SrPbSn<sub>2</sub>O<sub>6</sub> [Amm2, #38], +1.5% uniaxial strain along [010] by MACE-MPA-0 (machine-learned potential) -> volume 14.0 Å³/atom
In<sub>3</sub>GaTe<sub>2</sub>Se<sub>2</sub> [P3m1, #156] by PBE+D3(BJ) -> volume 30.9 Å³/atom
CuAlTi2O6 [R3] by r²SCAN -> volume 9.8 Å³/atom
delafossite CuAlO2 [R-3m] by rigid-ion Morse (force field) -> volume 9.8 Å³/atom [observed: volume = 10.04 Å³/atom (diffraction)]
CdZnO<sub>2</sub> [R3m, #160] by PBEsol -> volume 13.9 Å³/atom
GdPtPdAs<sub>2</sub> [P4/nmm, #129] by PBE+U -> volume 19.5 Å³/atom
Ti<sub>3</sub>Ni<sub>3</sub>Al<sub>2</sub> [Pm, #6] by PBEsol -> volume 13.3 Å³/atom
BiSbS<sub>4</sub> [P-6m2, #187] by PBEsol -> volume 22.4 Å³/atom